crystal & symmetry & method & λ$_{ep}$ & observed \\
\hline
tetragonal CuZrGeAs & P4/nmm & linear response in PBEsol & 0.13 & - \\
orthorhombic NbTa & Cmme & linear response in PBEsol & 1.12 & NbTa (alloy, Im-3m): electron–phonon coupling constant 0.708 (by McMillan's formula) \\
cubic Cd$_2$LuLa & Fm$\bar{3}$m & linear response in PBEsol & 0.70 & - \\
cubic Pt$_2$Sr & Fd$\bar{3}$m & linear response in PBEsol & 0.50 & - \\
cubic Pb$_4$MgLi$_3$ & Im$\bar{3}$m & linear response in r2SCAN & 0.97 & - \\
tetragonal Ru$_2$SrGe$_2$ & I4/mmm & linear response in PBEsol & 0.20 & - \\
BaAgAu & P-6m2 & linear response in PBEsol & 0.25 & - \\
tetragonal Sn$_2$InLa & P4/mmm & linear response in PBEsol & 0.51 & - \\